Simulation summary

formula  space group  case  functional  remark  maximum zone-center phonon frequency (no LO-TO splitting) [cm-1]  expt.
Cd₄SSe₂Te  R3m  on the lattice of Hg4SSe2Te  PET-OMat-S (machine-learned potential)  without LO-TO splitting  243  -
Na₂MgHgF₆ (sodium magnesium mercury fluoride)  R3  +0.5% uniaxial strain along [1-100]  PBEsol  without LO-TO splitting  446  -
ZrTiMoN₃ (zirconium titanium molybdenum nitride)  Imm2  -  PBEsol  without LO-TO splitting  562  -
Co2PtAl3  P4/mmm  -  HSE06  without LO-TO splitting  412  -
Li₆NO₅I  F-43m  -  PBEsol  without LO-TO splitting  906  -
Ti₃Mo₂Pt intermetallic  P4/mmm  -  r2SCAN  without LO-TO splitting  300  -
In₂AlAs₃ (indium aluminum arsenide)  P-3m1  -  PET-MAD-S 1.6 (machine-learned potential)  without LO-TO splitting  228  -
ordered ScSe₀.₅S₀.₅  P6₃/mmc  -  PBEsol  without LO-TO splitting  370  -
CoPdNi₄ intermetallic  P3m1  +1.2% uniaxial strain along [11-20]  EAM (force field)  without LO-TO splitting  305  -
Al₄PAs₂Sb  R3m  -  GFN1-xTB (tight binding)  without LO-TO splitting  456  -
AgI3  R-3m  -  GFN1-xTB (tight binding)  without LO-TO splitting  192  -
InTaO₄ (indium tantalum oxide)  Cmmm  on the lattice of GaTaO4  HISS  without LO-TO splitting  1006  unstrained InTaO4 (P2/c): highest zone-centre phonon = 829 cm⁻¹ (powder, Raman scattering)